We ran HSE06 on a neutral V vacancy in Ag3VSe4 (P-43m) (32-atom cell) and found that its calculated largest energy gap near the Fermi level is 1.428 eV and its calculated HOMO-LUMO gap is 0.000 eV.
We ran r2SCAN+D3(BJ) on a neutral vacant Cl site in NaICl2 (R-3m) (28 atoms per supercell) and found that its calculated largest energy gap near the Fermi level is 1.890 eV and its calculated HOMO-LUMO gap is 0.000 eV.
We ran HSE06 on S at the O position (site 1 of 5) in V2BaO6 (C222) (1 of 18 replaced) and found that its calculated largest energy gap near the Fermi level is 3.026 eV and its calculated HOMO-LUMO gap is 3.026 eV.
When a 2D slab of ZrP2O6F2 is calculated with HSE06, the calculated largest energy gap near the Fermi level is 6.102 eV and the calculated HOMO-LUMO gap is 6.102 eV.
When Ni at the Ga position (site 2 of 2) in monoclinic Ga2Se3 (8.33% Ni doping) is calculated with r2SCANh, the calculated largest energy gap near the Fermi level is 0.756 eV, the calculated HOMO-LUMO gap is 0.627 eV, the total magnetization of the cell is 3 Bohr magnetons and the max. atomic spin moment m_s is 1.522 Bohr magnetons. In the lab, undoped Ga2Se3 (β, Cc) shows a band gap of 1.98 eV (300 K, indirect, optical absorption).
When I at the Se position (next to 1 Cd and 3 Mg) in ZnCdMgSe3 (P3m1) (1 of 12 replaced) is calculated with PBEsol+D3(BJ), the calculated largest energy gap near the Fermi level is 0.805 eV and the calculated HOMO-LUMO gap is 0.000 eV.
We ran DD-RSH-CAM on a neutral vacant Hg site (site 2 of 3) in wattersite Hg5CrO6 (24 atoms per supercell) and found that its calculated largest energy gap near the Fermi level is 1.995 eV and its calculated HOMO-LUMO gap is 1.995 eV.
When Se at the S position (site 1 of 2) in Bi2S3O12 (C2/c) (1 of 6 replaced) is calculated with DD-RSH-CAM, the calculated largest energy gap near the Fermi level is 7.658 eV and the calculated HOMO-LUMO gap is 7.658 eV.
We ran MGGAC on a neutral Si-on-Hf antisite in HfSi2O6 (C2/c) (36-atom cell) and found that its calculated largest energy gap near the Fermi level is 6.246 eV and its calculated HOMO-LUMO gap is 6.246 eV.
When GaIn2Sb3 (P3m1) is calculated with Hartree-Fock, the calculated largest energy gap near the Fermi level is 5.138 eV and the calculated HOMO-LUMO gap is 5.138 eV.
When SnSi6C7 (R3) is calculated with M06-HF, the calculated largest energy gap near the Fermi level is 7.186 eV and the calculated HOMO-LUMO gap is 7.186 eV.
We ran RS-DDH on Re at the Ta position in wolframite TaInO4 (P2/c) (1 of 4 replaced) (remark: doubtful) and found that its calculated largest energy gap near the Fermi level is 2.455 eV.
When GaS (R-3m) is calculated with DD-r2SCANH, the calculated largest energy gap near the Fermi level is 3.026 eV and the calculated HOMO-LUMO gap is 3.026 eV. As measured, GaS (3-layer polytype, R-3m) has a band gap of 2.55 eV (film, room-temperature photoluminescence).
We ran HSE06 on InKBr3 (P-3) and found that its calculated largest energy gap near the Fermi level is 3.408 eV and its calculated HOMO-LUMO gap is 3.408 eV.
When Ga2B5N6As (Cm) is calculated with LDA, the calculated largest energy gap near the Fermi level is 0.375 eV and the calculated HOMO-LUMO gap is 0.375 eV.
We ran HSE06 on neutral Si on the Ge site (site 1 of 2) in ZrGe2Si3N8 (Cc) (28 atoms per supercell) and found that its calculated largest energy gap near the Fermi level is 4.394 eV and its calculated HOMO-LUMO gap is 4.394 eV.
We ran HSE06 on Pd substituting for Mg (site 1 of 2) in beta-MgMoO4 (C2/m) (1 in 4) and found that its calculated largest energy gap near the Fermi level is 2.990 eV, its calculated HOMO-LUMO gap is 2.990 eV, its total magnetization of the cell is 2 Bohr magnetons and its max. atomic spin moment m_s is 1.426 Bohr magnetons. In the lab, MgMoO4 (C2/m) shows an optical gap of 4.97 eV (the energy at which the edge's Urbach tails converge, from 100 to 500 K, by optical absorption, on a single crystal).
When S at the O position in OsRb2O2F4 (C2/m) (1 of 8 replaced) is calculated with HSE06, the calculated largest energy gap near the Fermi level is 2.496 eV and the calculated HOMO-LUMO gap is 2.496 eV.
When Gd4Sr3O9 (R3) is calculated with HSE06, the calculated largest energy gap near the Fermi level is 4.613 eV, the calculated HOMO-LUMO gap is 4.613 eV and the max. atomic spin moment m_s is 6.920 Bohr magnetons.
We ran DD-RSH-CAM on Cd at the Na position in MgNa2H4Se2O10 (P-1) (1 of 4 replaced) (remark: doubtful) and found that its calculated largest energy gap near the Fermi level is 4.969 eV.
We ran MS-B86bl on TaYSr2O6 (P21/c) and found that its calculated largest energy gap near the Fermi level is 4.170 eV and its calculated HOMO-LUMO gap is 4.170 eV. Measurements on TaYSr2O6 (P21/c) find a band gap of 4.7 eV (powder, diffuse reflectance).
When M'-TaYO4 (P2/c) is calculated with evGW@r2SCAN, the calculated largest energy gap near the Fermi level is 6.442 eV and the calculated HOMO-LUMO gap is 6.442 eV. Experimentally, it has a band gap of 5.1 eV (powder, absorption edge and luminescence excitation).
We ran LDA on Sb at the Te position (6-fold site) in Te4O9 (R-3) (1 of 8 replaced) (remark: doubtful: the moment doesn't fit the electron count, so bands are partly filled on this k-mesh) and found that its calculated largest energy gap near the Fermi level is 2.375 eV and its calculated HOMO-LUMO gap is 0.000 eV.
We ran HSE06 on Se at the Cl position (6-fold site) in LiCsCl2 (P4/nmm) (1 of 16 replaced) and found that its calculated largest energy gap near the Fermi level is 3.978 eV, its calculated HOMO-LUMO gap is 0.688 eV, its total magnetization of the cell is 1 Bohr magnetons and its max. atomic spin moment m_s is 0.527 Bohr magnetons.